Computed values

| Formula | Space group | System | Functional | Remark | Result | lab value |
|---|---|---|---|---|---|---|
| C<sub>8</sub>H<sub>9</sub>NOS | P-1, No. 2 | at a pressure of 1.5 GPa | r²SCAN+rVV10 | doubtful | electron effective mass m* 2.91 m0 | - |
| BaSrLaRuO<sub>6</sub> | F-43m, No. 216 | - | r2SCAN meta-GGA | not the ground state | net magnetization 0.30 μB/atom | - |
| zinc-blende magnesium telluride | - | (110) in-plane biaxial strain of -0.5% | GGA-PBEsol | - | ρ 3.796 g cm⁻³; mean nearest-neighbour distance 2.782 Å; shortest Te–neighbor distance in the first coordination shell 2.782 Å; maximum first-shell bond length around tellurium 2.786 Å; strain perpendicular to the (110) plane 0.498 % | unstrained MgTe (wurtzite, P63mc): density 3.85 g/cm³ |
| zirconium monosulfide (ZrS) | P4/nmm, No. 129 | -1% uniaxial strain parallel to [100] | vdW-DF3-opt1 | - | DOS near E<sub>F</sub> (about ±0.2 eV) 0.679 states/eV per atom; mean magnitude of the group velocity on the Fermi surface 4.819 10⁵ m/s; E(ε) − E(0) 0.488 meV/atom; σ (uniaxial, tension positive) -0.843 GPa | - |
| Ta<sub>2</sub>Ag | Fmmm, No. 69 | - | GGA-PBEsol | - | lowest ω<sub>opt</sub>(Γ) (< 0 if imaginary) 73.35 1/cm | - |
| AgAl<sub>2</sub>Se<sub>4</sub> | P-42m, No. 111 | - | HSE06 hybrid DFT | without LO-TO splitting | ω<sub>max</sub>(Γ) 386 1/cm | - |
| scheelite lutetium niobate | - | (001) in-plane biaxial strain of +0.8% | r2SCAN meta-GGA | - | V/N 12.1 Å3/atom | - |
| Ga3In2SbN3As3 | P31m | - | r2SCAN meta-GGA | - | DOS near E<sub>F</sub> (about ±0.4 eV) 0.254 states/eV per atom | - |
| Zr<sub>6</sub>RuIn<sub>2</sub> | P-62m, No. 189 | - | r2SCAN meta-GGA | - | V/N 22.0 Å3/atom | - |
| Mg2NiCu | Fm-3m | - | HSE12s | - | DOS near E<sub>F</sub> (about ±0.2 eV) 0.328 states/eV per atom; mean magnitude of the group velocity on the Fermi surface 10.40 10⁵ m/s; arithmetic mean of the Voigt and Reuss shear moduli 35.47 GPa; E<sub>Hill</sub> 92.27 GPa; stiffness matrix element C11 99.90 GPa; stiffness matrix element C12 65.82 GPa | - |
| Cr<sub>4</sub>AgHgSe<sub>8</sub> | F-43m, No. 216 | - | PET-OMat-S (machine-learned potential) | - | V/N 22.5 Å3/atom | - |
| alpha-TiCr<sub>2</sub> | - | -2.4% uniaxial strain parallel to [111] | r2SCAN meta-GGA | - | V/N 13.0 Å3/atom | unstrained TiCr2 (P63/mmc): volume 14.05 Å³/atom (diffraction) |